Calculated properties

(100)-oriented ZrGa2-type TiAl$_{2}$ surface, 7.8 Å film
functional: DFT (PBEsol)
density of states N(E) averaged over approximately E$_{F}$ ± 0.2 eV: 0.756 states/eV per atom

zinc metasilicate (C2/m)
functional: PBE0@PBE
calculated widest band gap in the vicinity of the Fermi level: 5.880 eV
calculated gap between the highest occupied and lowest unoccupied levels: 5.880 eV

arsenic trisulfide (P$\bar{1}$), two-dimensional structure, 2 layers
functional: HSE06@PBE
electron affinity: 3.3 eV

K4ZnP2 (R-3m), (11-20) surface, 11.2 Å film
functional: HSE06@PBE
electron affinity: 1.9 eV

BAs (P63/mmc), sheet, 4 layers
functional: rev-vdW-DF2
cleaving energy: 0.3 J m-2

Te$_{5}$Se (P2)
functional: PBE+D3
atomic volume: 32 Å3/atom

beta-nickel monoaluminide
functional: DFT (PBE)
ΔH$_{f}$: -0.6 eV atom⁻¹
measured: formation enthalpy -118.4 kJ/mol, or -0.6136 eV/atom

Sr$_{11}$In$_{3}$Al$_{4}$ (Fm$\bar{3}$m), neutral Sr vacancy defect (VSr) (14-fold site), 36-atom cell
functional: DFT (PBEsol)
average outward relaxation of the first-neighbor shell around the defect: 0.019 Å
maximum displacement of a host atom from its unrelaxed position: 0.207 Å

CsRbAg$_{2}$F$_{6}$ (I422)
functional: PET-MAD-S 1.6 (machine-learned potential)
remark: doubtful
v$_{t}$ (polycrystal): 2.007 km/s
Θ$_{D}$ (elastic): 261.5 K

MgZnI$_{4}$ (P2/m), two-dimensional structure, 1 layer
functional: r2SCAN+rVV10
electron affinity: 4.1 eV

Sn5Si (P-3m1), neutral Cu interstitial, 36-atom cell
functional: DFT-LDA
remark: doubtful
net spin magnetisation per cell: 0.000 μB
highest spin magnetic moment among all atomic sites: 0.000 μB

L12 TiPd$_{3}$ (Pm$\bar{3}$m), neutral interstitial O (O$_\text{i}$), 32-atom cell, Ti-rich
functional: SevenNet-0 (machine-learned potential)
formation energy: -0.6 eV

Ga$_{2}$Al$_{2}$PAs$_{3}$ (P3m1), neutral native P interstitial (P$_\text{i}$), 32-atom cell, from the pure elements
functional: DFT-LDA
remark: doubtful: it includes the strain energy of another functional's geometry
formation energy: 2.2 eV

Hf2PtNiGe2 (P-4m2), neutral Ni vacancy, 24-atom cell, from the pure elements
functional: r2SCAN meta-GGA
formation energy: 1.9 eV

Cu2As (P4/nmm)
functional: DFT (PBEsol)
cell parameter a: 3.750 Å
lattice constant c: 5.855 Å
measured: a = 3.788, c = 5.942 Å (diffraction)

CoPtNi (P3m1)
functional: EAM (force field)
bulk modulus: 187 GPa

(110)-oriented Heusler LuCu$_{2}$In surface (Fm$\bar{3}$m), 7.0 Å film
functional: PBE+D3(BJ)
density of states N(E) averaged over approximately E$_{F}$ ± 0.2 eV: 0.605 states/eV per atom

(11$\bar{2}$0)-oriented Si$_{2}$CGe surface (R3m), 10.0 Å film
functional: SCAN
E$_{vac}$ − E$_{F}$: 4.6 eV

Ta3NbSi4C8 (P3m1), Sb substituting for Si (site 4 of 4), 25% Sb
functional: DFT (PBEsol)
density of states N(E) averaged over approximately E$_{F}$ ± 0.4 eV: 0.261 states/eV per atom

In2CS (R3m), (11-20) surface, 7.6 Å film
functional: DFT (PBE)
ionization energy: 4.9 eV

K$_{3}$TaO$_{8}$ (I$\bar{4}$2m), neutral O vacancy defect (VO) (5-fold site), 24-atom cell, from the pure elements
functional: DFT (PBEsol)
formation energy: 0.0 eV

CuSnO$_{2}$ (P4mm), two-dimensional structure, 1 layer
functional: PBE+D3(BJ)
cleaving energy: 0.4 J m-2

titanium dioxide (Pnma)
functional: DFT (PBEsol)
cell parameter a: 5.911 Å
unit-cell edge length b: 3.718 Å
lattice constant c: 9.033 Å
density: 2.672 g/cc
average nearest-neighbor distance: 1.825 Å
minimum nearest-neighbour distance: 1.770 Å
measured: TiO2 (tetragonal): density 4.27 g/cm³

indium bismuthide, slab cut parallel to the (100) plane, about 10 Å thick, with Sb for the outermost Bi
functional: DFT (PBE)
density of states N(E) averaged over approximately E$_{F}$ ± 0.2 eV: 0.348 states/eV per atom